At the GGA-PBEsol level, a neutral vacancy on the nitrogen sublattice (VN) in Hf6InN (R-3) (32-atom supercell, referenced to the pure elements) shows a ΔEf of 3.85 eV. According to r²SCAN+D3(BJ), a nanosheet of Sc2S2BrI (Pmm2) (layer count 1) has a cleavage energy of 0.22 J m⁻². According to DFT-LDA, silicon substituting for phosphorus (SiP) in a sheet of GeP (1 out of 18) has a net μ_spin per cell of 0.998 μ_B and a largest atomic spin magnetic moment of 0.484 μ_B. At the HSEsol level, Se substituting for Br (site 2 of 3) in a sheet of AuAlClBr3 (1 in 18) (remark: doubtful) shows a CBM depth below vacuum of 5.79 eV. According to r²SCAN, a (100)-oriented Hf2Ni2Au surface (P4/mbm) (film 3.5 angstroms in thickness) has a DOS near EF (about ±0.2 eV) of 0.769 states/eV per atom. According to GGA-PBEsol, zinc substituting for indium (ZnIn) in Ti6MnIn2 (P-62m) (1 out of 6) has a DOS near EF (about ±0.4 eV) of 1.181 states/eV per atom. At the r²SCAN+SOC level, the (100) surface of Au5BiS4 (P-1) (12.1 Å film) shows an ionisation energy of 5.26 eV. At the r²SCAN+SOC level, Ta substituting for Hf (site 1 of 2) in Hf2InTe4 (P2/m) (1 in 8) shows a DOS near EF (about ±0.4 eV) of 0.382 states/eV per atom. At the rVV10 level, ZrICl (C2/m) shows a computed max. energy gap near EF of 0.514 eV and a computed HOMO-LUMO gap of 0.514 eV. At the mBEEF level, neutral interstitial boron (B_i) in SrNi3Si2 (P63/mmc) (36-atom supercell, referenced to the pure elements) (remark: doubtful: it includes the strain energy of another functional's geometry) shows a ΔEf of 1.80 eV. At the r²SCAN level, the (100) surface of Sc3Pt2Al (Immm) (7.1 Å film) shows a surface energy per unit area of 1.47 J m⁻². According to SevenNet-0 (machine-learned potential), a (100)-oriented LaInO surface (P4/nmm) (film 8.1 angstroms in thickness) has a surface energy per unit area of 0.55 J m⁻². According to HSE06+D3, a nanosheet of gamma-InSe (layer count 1) has a computed bandgap of 2.36 eV. Experiment gives InSe (gamma, layered, R3m) an optical gap of 1.9 eV (few layers, 2 layers, photoluminescence). According to PET-OMat-S (machine-learned potential), hafnium substituting for scandium (HfSc) (11-fold site) in Sc6RuP2 (P31m) (1 out of 18) has a substitutional energy of 0.36 eV. According to WC, a (100)-oriented BaZnOS surface (Pca21) (film 12.5 angstroms in thickness) has a CBM depth below vacuum of 1.81 eV. According to PET-OMat-S+D3(BJ) (machine-learned potential), a (101)-oriented Rb4SSe surface (P4/mmm) (film 18.0 angstroms in thickness) has a surface energy per unit area of 0.24 J m⁻². According to r²SCAN+rVV10, Mo2SeTe3 (Cm) has a hole eff. mass (directional harmonic avg.) of 1.358 m_0. At the r²SCAN+rVV10 level, a (010)-oriented double perovskite Ca2FeOsO6 surface (P21/c) (film 8.3 angstroms in thickness) shows a work function φ of 4.95 eV. At the GGA-PBEsol level, Ba2CaRuO6 (Fm-3m) (remark: not the ground state) shows an E_f of -2.29 eV/atom. According to HSE, the (001) surface of Ca2LaSbO6 (P21/c) (4.1 Å film) has a computed minimum vertical band gap of 3.237 eV. According to PET-OMat-S (machine-learned potential), V5Pd7 (C2/m) has a G_VRH of 74.08 GPa, a Hill Young's modulus EH of 194.5 GPa, a Poisson's ratio (Voigt–Reuss–Hill average) of 0.313, a longitudinal sound speed in the polycrystalline material of 5.315 km s⁻¹, a polycrystalline transverse sound velocity of 2.774 km s⁻¹ and a Debye temperature from elastic constants of 380.1 K. At the GGA-PBEsol level, a neutral vacancy on the silicon sublattice (VSi) (next to 4 Si) in Sn3Si5 (P-4m2) (32-atom simulation cell, Sn-rich chemical potentials) shows a ΔEf of 2.99 eV. At the PET-OMat-S (machine-learned potential) level, Y4Sb2PBi (P4/mmm) shows an incompressibility of 60 GPa. At the MACE-MPA-0 (machine-learned potential) level, Mg2Y4MnCrB2 (I4/mmm) shows a Debye temperature from elastic constants of 315.8 K. At the DFT-LDA level, Mg2Cd2SeTe3 (Amm2) shows an incompressibility of 48 GPa. According to rev-vdW-DF2, Mg3IrCu2 (P-3m1) has a DOS near EF (about ±0.4 eV) of 0.317 states/eV per atom. According to GGA-PBEsol, iridium substituting for aluminum (IrAl) in 3R-CuAlO2 (1 out of 7) has a computed max. energy gap near EF of 1.569 eV and a computed HOMO-LUMO gap of 1.569 eV. According to PET-MAD-S 1.6 (machine-learned potential), a (10-10)-oriented ScPt3Al2 surface (P63/mmc) (film 7.4 angstroms in thickness) has a surface energy per unit area of 2.00 J m⁻². At the r²SCAN level, a neutral potassium self-interstitial (K_i) in KNaTeBr6 (P312) (27-atom supercell) shows a net μ_spin per cell of 1 μ_B and a largest atomic spin magnetic moment of 0.147 μ_B. At the r²SCAN level, a neutral vacancy on the chlorine sublattice (VCl) in KAcCl4 (P4/mmm) (24-atom supercell) shows an average outward relaxation of the first-neighbor shell around the defect of -0.031 Å and a maximum host-atom displacement of 0.074 Å. At the r²SCAN+D3(BJ)-ATM level, the (010) surface of Zr5CN4 (Immm) (6.9 Å film) shows a surface energy per unit area of 1.81 J m⁻². According to r²SCAN, SrGeF6 (P312) has an average volume per atom of 15.3 Å³/atom.